DFT results

Within PBEsol, Sr2LuSbO6 (space group C2/m) is found to have a volume per atom of 14 Å³ per atom.
Ba4AsSbBr2 (space group P2/m) was studied in PET-MAD-S 1.6 (machine-learned potential), where its volume per atom equals 41 Å³ per atom.
Within LDA, Sr2PtZn (space group Amm2) is found to have a volume per atom of 26 Å³ per atom.
Within PBEsol, beta-cristobalite SiO2 (space group I-42d) (+4.5% biaxial strain in the (100) plane) is found to have a volume per atom of 17 Å³ per atom. When unstrained SiO2 (P3221) is measured, the volume is 13.03 Å³/atom (diffraction).
Within SCAN, Ti2CSi MAX phase (biaxial ε_∥ = +0.5%, (0001) plane) is found to have a volume per atom of 13 Å³ per atom.
MgY2ScO (space group P4/mmm) was studied in PBEsol, where its volume per atom equals 20 Å³ per atom.
ordered Si0.5Ge0.25Sn0.25 (space group Fmm2) (+1.5% [001] uniaxial strain) was studied in PBE0, where its volume per atom equals 25 Å³ per atom.
MoInO4 (space group Cmmm) was studied in r²SCAN, where its volume per atom equals 12 Å³ per atom.